Calculated properties

Sr3Cd2Sn2 (space group Immm) / AM05 (remark: doubtful: it includes the strain energy of another functional's geometry) / formation energy: -0.5 eV per atom
Fe2MnNi (space group No. 225), constrained to the Fe2MnPt lattice / WC / density of states within about 0.2 eV of the Fermi level: 1.138 states/eV per atom / mean Fermi velocity: 2.301 10⁵ m/s / spin polarisation near the Fermi level: -59.31 % / largest spin moment on one atom: 2.986 μB
ZnIn2GeO6 (space group No. 146), uniaxially strained by -1.6% along [0001] / HSE06 / theoretical smallest direct gap: 3.422 eV / energy relative to the unstrained cell: 1.840 meV/atom / uniaxial stress, positive in tension: -2.965 GPa
Pt3AuSn8 (space group No. 148), under an applied pressure of 1.5 GPa / PBEsol / volume: 23 Å³ per atom
Rb2InBiCl6 (space group R3) / PBEsol / hole mass (harmonic mean over directions): 0.290 m_e
Ge5Sn (space group No. 65) / r2SCAN (remark: doubtful: it includes the strain energy of another functional's geometry) / formation energy: 0.5 eV per atom
titanium carbide (space group No. 194) / r2SCAN / volume: 11 Å³ per atom [measured: TiC (Fm-3m): volume = 10.13 Å³/atom (diffraction)]
Sr3SnS (space group Pm-3m) / r2SCAN / bulk modulus: 35 GPa
SbAuF6 (space group No. 148) / MACE-MPA-0 (machine-learned potential) / volume: 19 Å³ per atom
Hf2ZrN2 (space group R3m), at 10 GPa / PBEsol / density of states within about 0.2 eV of the Fermi level: 0.432 states/eV per atom
Y5O7 (space group No. 12), uniaxially strained by +1.5% along [010] / r2SCAN / lattice constant a: 10.95 Å / lattice constant b: 3.304 Å / lattice constant c: 9.491 Å / density: 5.596 g/cm³ / mean distance to the nearest neighbour: 2.272 Å / shortest distance from Y to its first shell of neighbours: 2.211 Å
Ti3PtS8 (space group R-3m) / PET-OMat-S+D3(BJ) (machine-learned potential) / shear modulus (Hill average): 12.03 GPa / Young's modulus (Hill average): 32.25 GPa / elastic constant C11: 108.6 GPa / elastic constant C12: 27.41 GPa / elastic constant C13: 11.80 GPa / elastic constant C33: 34.42 GPa